Simulation summary

PBE predicts that WMoS2Se2 [P-6m2, no. 187] (+0.5% uniaxial deformation along [1-100]) has a hole conductivity effective mass (directional harmonic mean) of 0.742 m_0.
PBE gives an isolated sheet of ZrTe5 a work function of 4.40 eV.
HSE06 gives MgAgAs-type ScAuSn (+1.5% uniaxial deformation along [001]) a calculated band gap of 0.26 eV.
PBEsol gives Ga5As4Sb [Cm, no. 8] (+4.5% uniaxial deformation along [010]) a lattice parameter a of 13.48 Å, a b-axis lattice constant of 4.276 Å, a c-axis lattice parameter of 9.922 Å, a density of 5.198 g/cm3, an average distance from each atom to its closest neighbor of 2.483 Å and a shortest Sb–neighbor distance in the first coordination shell of 2.625 Å.
PET-OMat-S (machine-learned potential) gives CoGa3 [P42/mnm] an E_form of -0.26 eV atom⁻¹. Measurements on CoGa3 (P42/mnm) find a formation enthalpy of -118 kJ/mol (give or take 0.023, by high-temperature direct synthesis calorimetry).
MACE-MPA-0 (machine-learned potential) gives 4H-SiC [P6_3mc, no. 186] (-1% isotropic strain within the (11-20) plane) a volume of 10.4 Å^3/atom. In experiments on unstrained SiC (R3m), the volume is 10.36 Å³/atom (diffraction).
PBEsol gives Ba2ZnTeO6 [Fm-3m] (+1% biaxial strain in the (001) plane) (remark: doubtful) a hole conductivity effective mass (directional harmonic mean) of 1.127 m_0.
LDA predicts that HfNiSi2 [Pmm2, no. 25] (P = 20 GPa) has a density of electronic states g(E) within roughly 0.4 eV on either side of the Fermi level of 0.390 states/eV per atom.
PET-OMAD-S (machine-learned potential) predicts that LuGaYN3 [Imm2, no. 44] has an E_form of -1.12 eV atom⁻¹.
PBE+U gives LiFeGaF6 [P321, no. 150] a volume of 11.6 Å^3/atom.
PBEsol predicts that Ta2Si3C5 [I-4m2, no. 119] (+1.6% isotropic strain within the (001) plane) has a density of electronic states g(E) within roughly 0.2 eV on either side of the Fermi level of 0.419 states/eV per atom, a strain-induced change in total energy of 5.774 meV atom⁻¹ and a direction-averaged in-plane stress σip (positive for tension) of 4.720 GPa.
PBE gives zinc-blende AlSb (-0.8% uniaxial deformation along [110]) a lowest zone-centre optic mode frequency (negative when imaginary) of 305.3 cm-1.